Calculated properties

Formula; Space group; Functional; Remark; Result; measured
PdLa5Se8; I-4; HSE; -; calculated least direct gap 1.68 eV; -
Hg3GeTe2F6; C2/m; HSE; -; "calculated least direct gap 3.36 eV; calculated band gap with spin-orbit coupling 3.07 eV; calculated least direct gap with spin-orbit coupling 3.28 eV"; -
KDy(C2O4)(SO4)·H2O; P21/c; HSE; 4f levels left out; calculated least direct gap 5.06 eV; -
LiAsSe2; Cc; GW (G0W0@r2SCAN); -; "calculated least direct gap 1.55 eV; quasiparticle weight at valence top 0.75; quasiparticle weight at conduction bottom 0.76; calculated band gap with spin-orbit coupling 1.44 eV; calculated least direct gap with spin-orbit coupling 1.51 eV"; band gap 1.11 eV (powder)